Formula	Space group	Case	Theory	Remark	Result	experiment
ZnSe	C222, no. 21	-	r2SCAN meta-GGA	-	cell volume per atom 20.6 A^3/atom	ZnSe (F-43m): volume = 22.55 Å³/atom (diffraction)
SnKF3	R-3, no. 148	-	HSE06 hybrid DFT	-	calculated band gap 4.94 eV	-
Sn4Pb2TeSSe4	Cmmm, no. 65	-	HSE06 hybrid DFT	-	calculated band gap 0.00 eV	-
Ga3InAs4	Amm2, no. 38	-	HSE12s+SOC	doubtful: it includes the strain energy of another functional's geometry	energy of mixing ΔE_mix (reference states: InAs and GaAs, both in space group P42/mnm) 19.12 meV/atom	-
Fe2Lu	P63/mmc, no. 194	H_i⁰ defect, 36-atom cell, Fe-rich	r2SCAN meta-GGA	doubtful: it includes the strain energy of another functional's geometry	formation energy -0.15 eV	-
Sr8BiSb5	I-4	neutral Sr vacancy (site 2 of 2), 28-atom cell	DFT (PBEsol)	-	N(E) within ~0.4 eV of E_F 0.782 states/eV per atom	-
TiLiNaTeO6	R3, no. 146	-	MACE-MPA-0 (machine-learned potential)	-	G_Hill 31.25 GPa; VRH-averaged elastic modulus E 77.07 GPa; stiffness matrix element C11 189.5 GPa; stiffness matrix element C12 74.44 GPa; stiffness matrix element C13 5.69 GPa; stiffness matrix element C33 37.22 GPa	-
CuBC4N4	P-43m, no. 215	Ga_B defect, 1 in 4	DFT (PBEsol)	-	calculated widest gap in the density of states around E_F 3.209 eV; calculated E_LUMO − E_HOMO 3.209 eV	-
V5P3	P63/mcm, no. 193	-	OFR2	-	N(E) within ~0.4 eV of E_F 0.865 states/eV per atom	-
AlN (110) surface	P42/mnm, no. 136	16.8 Å film	DFT (PBEsol)	-	calculated band gap 2.39 eV	bulk AlN (adamantine, P63mc): band gap = 6.2 eV (300 K)
Ni2Pt2CoSi4	P3m1, no. 156	-	r2SCAN meta-GGA	-	cell volume per atom 13.8 A^3/atom	-
Cu3Nb2O8	P-1	-	DFT (PBEsol)	not the ground state	B_0 111 GPa	-
Ag2ScY3 (101) surface	P4/mmm, no. 123	6.8 Å film	mBEEF	-	work function φ 3.36 eV	-
Ba2SiO2S2	P21/m, no. 11	Cl_S defect (5-fold site), 1 in 8	DFT-LDA	doubtful: it includes the strain energy of another functional's geometry	substitutional energy 0.97 eV	-
InAg2Ca (110) surface	Fm-3m, no. 225	9.8 Å film	r2SCAN meta-GGA	-	N(E) within ~0.2 eV of E_F 0.477 states/eV per atom	-
Zr4S5SeTe2	Pm, no. 6	N_S defect (site 5 of 5), 1 in 15	r2SCAN-L	doubtful: it includes the strain energy of another functional's geometry	substitutional energy 0.86 eV	-
VTlCs2Se4 (001) surface	I-42m, no. 121	11.5 Å film	HSE06 hybrid DFT	-	ionisation energy 5.23 eV	-
CuMoO4-III	P-1	Ti substituting for Cu, 1 in 4	DFT (PBEsol)	not the ground state	N(E) within ~0.4 eV of E_F 0.297 states/eV per atom; spin polarization around the Fermi energy -44.68 %; total magnetization of the cell 1 μB; largest local magnetic moment (spin contribution) 0.274 μB	-
Ru2LaGe2	I4/mmm, no. 139	-	WC	-	N(E) within ~0.2 eV of E_F 0.444 states/eV per atom	-
CuCoSr2P2	P-6m2, no. 187	V_P⁰ defect (next to 3 Cu), 24-atom cell	DFT (PBEsol)	-	N(E) within ~0.4 eV of E_F 0.622 states/eV per atom; spin polarization around the Fermi energy -20.96 %; largest local magnetic moment (spin contribution) 0.645 μB	-
PdV5 (100) surface	C2/m, no. 12	17.7 Å film	r2SCAN meta-GGA	-	average nearest-neighbor distance 2.492 angstrom; film thickness t from the outermost nuclear positions 16.35 angstrom; separation of the closest pair of atoms 2.191 angstrom	-
Cu3NiPt2	C2/m, no. 12	-	PET-OMat-S (machine-learned potential)	-	ΔE_f -0.12 eV per atom	-
PtRhGe2 (010) surface	Pmn21, no. 31	16.6 Å film	r2SCAN+SOC	-	work function φ 4.81 eV	-
Pt2Co (110) surface	I4/mmm, no. 139	3.8 Å film	DFT (PBEsol)	-	net magnetization 0.95 μB/atom	-